Calculated properties

At the PBE+D3(BJ) level, ordered In$_{0.75}$Ga$_{0.25}$S [Cm] shows a mean distance between the sulfur site and the 3 closest atoms of 2.487 Å.
At the DFT-PBE level, a sheet of SnBiSbTe4 shows an electron affinity (EA) of 4.4 eV.
According to MS2, AlB$_2$N$_3$ [Cm] (-2.4% (001) biaxial strain) has a conduction-band effective mass of 0.88 m0.
At the DFT-PBE level, niobium nitride [Fm-3m] shows an E$_f$ of -1.0 eV atom⁻¹. In the lab, NbN (phase not stated) shows a formation enthalpy of -59 kcal/mol (298 K).
According to DFT-r2SCAN, CoZnTe$_2$ [R-3m] has a density of states within about 0.2 eV of the Fermi energy of 0.446 states/eV per atom and a mean Fermi velocity ⟨v$_F$⟩ of 5.296 10⁵ m/s.
At the DFT-PBEsol level, HgMn$_3$Te$_4$ [P-3m1] shows an E$_f$ of 0.0 eV atom⁻¹.
According to GFN1-xTB (tight binding), RuCo$_3$Si$_8$ [R-3m] (under 4 GPa) has a volume per atom of 14 Å³ per atom.
According to LDA (VWN), WReSSe3 [P3m1] has a density of states within about 0.2 eV of the Fermi energy of 0.461 states/eV per atom.
At the DFT-r2SCAN level, beta-quartz GeO2 [P6222] shows a calculated lowest direct band-gap energy E$_{dir}$ of 3.988 eV. In the lab, GeO2 (rutile, P42/mnm) shows a band gap of 4.68 eV.
At the revPBE level, ordered Zn$_{0.5}$Hg$_{0.5}$S$_{0.5}$Se$_{0.5}$ [Pmm2] (+3% (001) biaxial strain) shows a volume per atom of 26 Å³ per atom.
According to SevenNet-l3i5 (machine-learned potential), Ni3Pd [Pmmn] has an E$_f$ of 0.0 eV atom⁻¹.
According to PET-MAD-S 1.6 (machine-learned potential), disilicon dinitride oxide [Cmc2$_1$] (-4.5% (001) biaxial strain) has a strain energy E$_s$ of 41.75 meV per atom and a mean in-plane stress σ$_∥$ (positive = tensile) of -12.10 GPa.
According to TPSS, ordered VW$_{0.5}$Mo$_{0.5}$Te$_4$ [Pmm2] (remark: doubtful) has a density of states within about 0.4 eV of the Fermi energy of 0.532 states/eV per atom.
According to DFT-PBE, Be$_3$AlPBi$_2$ [P-6m2] (under 8 GPa) has a unit-cell edge length a of 3.680 Å, a c of 10.78 Å, a ρ of 6.606 g/cc, an average nearest-neighbor distance of 2.313 Å, a minimum distance from P to its nearest neighbors of 2.043 Å and a longest P–X distance (X = first-shell neighbor) of 2.124 Å.
At the DFT (LDA) level, Ge8SSe7 [Cm] (+2.4% biaxial strain in the (001) plane, other dimensions held) (remark: doubtful) shows a hole conductivity effective mass (directional harmonic mean) of 0.430 m0.
According to vdW-DF-C09, Li$_3$In$_2$ [R-3m] has a volume per atom of 19 Å³ per atom. In experiments on it, the volume is 19.18 Å³/atom (diffraction).
At the optB86b-vdW level, TaMoTe$_4$ [P2/m] shows a density of states within about 0.2 eV of the Fermi energy of 0.568 states/eV per atom.
At the DFT-PBEsol level, CoCu$_5$ [P4/mmm] shows an E$_f$ of 0.1 eV atom⁻¹.
At the MACE-MPA-0 (machine-learned potential) level, ordered AlAs$_{0.5}$Sb$_{0.5}$ [R3m] (-4.5% strain applied along the [0001] axis) (remark: without LO-TO splitting) shows a highest Γ-point phonon frequency of 345 1/cm.
According to PET-OMAD-S (machine-learned potential), ordered Al$_{0.25}$Ga$_{0.75}$N [P3m1] (-0.75% strain applied along the [11-20] axis) has a strain energy E$_s$ of 0.561 meV per atom and a uniaxial stress (tension positive) of -2.132 GPa.
According to DFT-PBEsol, Au$_4$PO$_4$Br [C2/m] has a density of states within about 0.2 eV of the Fermi energy of 0.574 states/eV per atom.
According to DFT-PBEsol, H2HgGeO4 [Pmc21] (keeping the H2HgSiO4 lattice) (remark: doubtful: a control may not isolate what it is meant to, or may not be quite as described) has a hole conductivity effective mass (directional harmonic mean) of 1.631 m0.
According to CHGNet 0.3.0 (machine-learned potential), yttrium phosphide [Fm-3m] has a G$_{Hill}$ of 24.29 GPa, a polycrystalline Young's modulus (Hill) of 66.77 GPa, an elastic stiffness constant C$_{11}$ of 148.2 GPa, an elastic stiffness constant C$_{12}$ of 59.07 GPa, an elastic stiffness constant C$_{44}$ of 15.79 GPa and a Voigt-Reuss-Hill Poisson ratio ν$_{VRH}$ of 0.375.
At the DFT-PBEsol level, PbGe$_2$SiO$_8$ [Cmm2] (remark: without LO-TO splitting) shows a highest Γ-point phonon frequency of 805 1/cm.